r²SCAN run on Bi2PdO4 (bismuth palladium oxide) in No. 130 finished: volume per atom = 15.9 Å^3/atom; vs expt.: volume 15.68 Å³/atom (diffraction)
HSE06+D3 run on ordered In0.75Al0.25As in No. 215 finished: volume per atom = 25.9 Å^3/atom
r²SCAN+rVV10 run on Mg3As2 in Ia-3, no spin finished: volume per atom = 23.4 Å^3/atom; vs expt.: Mg3As2 (Ia-3): volume 23.43 Å³/atom (diffraction)
r²SCAN+rVV10 run on Rb3BaGd2Lu2O7N in No. 8 finished: volume per atom = 16.8 Å^3/atom
r²SCAN run on Ga5Al3GeO14 in No. 8 finished: volume per atom = 10.2 Å^3/atom
r²SCAN+rVV10 run on KYSe2 in R-3m finished: volume per atom = 28.6 Å^3/atom
HSE run on Sc11Ga4SnO24 (scandium gallium tin oxide) in No. 1 finished: volume per atom = 11.5 Å^3/atom
r²SCAN run on Ga2W6N9 (gallium tungsten nitride) in No. 189 finished: volume per atom = 12.8 Å^3/atom